DFT results

Compound & Symmetry & Case & Method & Remark & Result & expt. \\
\hline
In5GaAs3PSb2 & P1 & under biaxial strain of -2.4% in the (010) plane & DFT-PBEsol & - & lowest optical phonon at the zone centre (negative if imaginary) 35.93 cm⁻¹ & - \\
BaScLiSSe2 & Cmcm & +1% biaxial strain in the (100) plane & evGW0@r²SCAN & - & calculated band gap 2.90 eV & - \\
MgCd4Se5 & I-4 & - & r²SCAN+SOC & - & calculated smallest direct gap 1.354 eV & - \\
SnZnO2 & P6_3mc & - & rVV10 & without LO-TO splitting & top optical phonon 473 cm-1 & - \\
BaLa2Ga3 & P4/mmm & - & DFT-PBEsol & without LO-TO splitting & top optical phonon 123 cm-1 & - \\
YSeF & P-6m2 & - & DFT (r2SCAN) & - & volume 18.3 Å³/atom & YSeF (Pnma): volume = 21.28 Å³/atom (diffraction) \\
ZrTi2InC & P4/mmm & - & HISS+SOC & - & volume 16.1 Å³/atom & - \\
B2Al4P5As & P3m1 & under biaxial strain of -0.75% in the (0001) plane & hybrid DFT (HSE06) & - & volume 17.7 Å³/atom & - \\